Simulation summary

| Formula | Symmetry | System | Functional | Result | experiment |
|---|---|---|---|---|---|
| Fe2SiO4 | Pnma, no. 62 | - | B3LYP | formation energy -2.23 eV/atom | formation enthalpy -1438 kJ/mol, or -2.129 eV/atom (fayalite, 298.15 K) |
| AgIO3 | Pca2_1, no. 29 | after r2SCAN+rVV10 structural relaxation | DFT-HSE06 | calculated least direct gap 3.90 eV | band gap 3.4 eV (approximate value) |
| C49 ZrSi2 | - | - | BEEF-vdW | formation energy -0.63 eV/atom | formation enthalpy -159.4 kJ/mol (orthorhombic, 298 K) |
| TeCl4 | C2/c | - | PET-MAD (a learned potential that was trained on r2SCAN), at its own relaxed structure and not DFT's | volume 31.5 Å³/atom | volume 29.59 Å³/atom (173 K, diffraction) |